- Na2ZrSnS4 in P2/c: r2SCAN+rVV10 shear modulus 30 GPa, Young's modulus E 75 GPa
- Au in P63/mmc: r2SCAN+rVV10 net magnetization 0.00 μB per atom
- BiK3O3 in I-43m: BEEF-vdW net magnetization 0.00 μB per atom
- FO2V in Cc: hybrid DFT (HSE06) calculated bandgap 2.96 eV
- NiTeO3 in R-3: r2SCAN+U K_0 29 GPa
- CuTiO3 in P-1, start: r²SCAN: spin-polarised G₀W₀@r2SCAN E(lowest empty d) − E_CBM (G0W0, r2SCAN starting point) 0.00 eV
- Cl3LiMg in R3c, ion: Mn2+: a hybrid's calculation of manganese's light (HSE06 ΔSCF on r2SCAN+U's structure, scaled to measurement) luminescence energy of divalent manganese 2.09 eV
- KAg23YNi7F48 in P-1: r2SCAN+U cell volume per atom 13.8 A^3/atom
- AsSn2Te in R3m: r2SCAN+rVV10 cell volume per atom 28.4 A^3/atom
- Pr2Ru2Tm3 in C2/c: DFT (r2SCAN) ΔH_f -0.34 eV atom⁻¹
- MoNbPS2 in Pnma: DFT (r2SCAN) ΔH_f -1.01 eV atom⁻¹
- (112) Ba3HfO5 surface in I4/mcm: DFT (r2SCAN) surface energy per unit area 0.69 J/m²